DFT results

triclinic B5 Na3 O10 Sr1 (space group P-1) / HSE06 / calculated minimum vertical gap between the valence and conduction bands 6.53 eV / calculated energy gap including spin-orbit interaction 6.42 eV
CsK2PtO2 (space group Pnnm) / r2SCAN+rVV10 / calculated minimum vertical gap between the valence and conduction bands 0.34 eV / calculated energy gap including spin-orbit interaction 0.30 eV
orthorhombic F5 Ga1 Sn1 (space group Immm) / HSE06 / calculated minimum vertical gap between the valence and conduction bands 5.36 eV / calculated energy gap including spin-orbit interaction 4.29 eV / calculated smallest direct gap including spin–orbit coupling (SOC) 5.33 eV
tetragonal Gd1 I2 O2 Pm1 (space group P4mm) / HSE06 (remark: 4f levels left out) / calculated minimum vertical gap between the valence and conduction bands 4.59 eV / calculated energy gap including spin-orbit interaction 4.13 eV
cubic Bi1 Co1 Se1 (space group P2_13) / r2SCAN / calculated minimum vertical gap between the valence and conduction bands 0.54 eV / calculated energy gap including spin-orbit interaction 0.28 eV
orthorhombic Ni1 Pu2 Rb1 S4 (space group Cmcm) / HSE06 / calculated minimum vertical gap between the valence and conduction bands 0.58 eV
orthorhombic Li2 O4 Pd3 (space group Immm) / r2SCAN / calculated minimum vertical gap between the valence and conduction bands 0.63 eV
monoclinic B1 Ba1 N1 O1 (space group P2_1/c) / HSE06 / calculated minimum vertical gap between the valence and conduction bands 4.07 eV / calculated energy gap including spin-orbit interaction 4.07 eV
NaHfO(AsO4) (space group C2/c) / HSE06 / calculated minimum vertical gap between the valence and conduction bands 5.01 eV / calculated energy gap including spin-orbit interaction 5.01 eV / calculated smallest direct gap including spin–orbit coupling (SOC) 5.01 eV
orthorhombic Be3 Cs2 S4 (space group Ibam) / r2SCAN / calculated minimum vertical gap between the valence and conduction bands 3.49 eV
tetragonal Mo1 O6 Ti1 V1 (space group P4_2nm) / HSE06 / calculated minimum vertical gap between the valence and conduction bands 1.72 eV
monoclinic Br7 Cl1 Tl3 (space group Cm) / r2SCAN+rVV10 / calculated minimum vertical gap between the valence and conduction bands 0.34 eV / calculated energy gap including spin-orbit interaction 0.14 eV
CeAsP4 (space group P21/m) / r2SCAN / calculated minimum vertical gap between the valence and conduction bands 0.14 eV
trigonal C1 Er2 I2 (space group P-3m1) / r2SCAN+rVV10 (remark: 4f levels left out) / calculated minimum vertical gap between the valence and conduction bands 1.18 eV / calculated energy gap including spin-orbit interaction 0.41 eV / calculated smallest direct gap including spin–orbit coupling (SOC) 1.12 eV
orthorhombic Br4 La4 O3 (space group Pmm2) / HSE06 / calculated minimum vertical gap between the valence and conduction bands 1.64 eV / calculated energy gap including spin-orbit interaction 1.22 eV
monoclinic Cs2 Np1 Pr2 Se6 (space group C2/m) / HSE06 (remark: 4f levels left out) / calculated minimum vertical gap between the valence and conduction bands 2.44 eV
rhombohedral Np1 O12 Y6 (space group R-3) / r2SCAN+U / calculated minimum vertical gap between the valence and conduction bands 2.83 eV / calculated energy gap including spin-orbit interaction 2.54 eV
cubic palladium diphosphide (space group Pa-3) / HSE06 / calculated minimum vertical gap between the valence and conduction bands 1.09 eV / calculated energy gap including spin-orbit interaction 0.36 eV; vs measured: PdP2 (C2/c): band gap = 0.65 eV
Cs2PoCl6 (space group Fm-3m) / HSE06 / calculated minimum vertical gap between the valence and conduction bands 4.26 eV / calculated energy gap including spin-orbit interaction 2.94 eV / calculated smallest direct gap including spin–orbit coupling (SOC) 3.29 eV
rhombohedral Be1 Rb4 Sb2 (space group R-3m) / HSE06 / calculated minimum vertical gap between the valence and conduction bands 1.64 eV / calculated energy gap including spin-orbit interaction 1.46 eV / calculated smallest direct gap including spin–orbit coupling (SOC) 1.46 eV
monoclinic C12H12Cl2GaN (space group P2_1) / r2SCAN+rVV10 / calculated minimum vertical gap between the valence and conduction bands 3.27 eV
tetragonal Cl5 Cs2 O1 Re1 (space group I4mm) / HSE06 / calculated minimum vertical gap between the valence and conduction bands 2.15 eV / calculated energy gap including spin-orbit interaction 2.19 eV / calculated smallest direct gap including spin–orbit coupling (SOC) 2.19 eV
KPb2(CO3)2F (space group P63/mmc) / HSE06 / calculated minimum vertical gap between the valence and conduction bands 4.90 eV / calculated energy gap including spin-orbit interaction 4.13 eV / calculated smallest direct gap including spin–orbit coupling (SOC) 4.53 eV; vs measured: band gap = 3.9 eV (UV-vis absorption edge)
LaMoO4Cl (space group P21/c) / HSE06 / calculated minimum vertical gap between the valence and conduction bands 4.14 eV / calculated energy gap including spin-orbit interaction 4.13 eV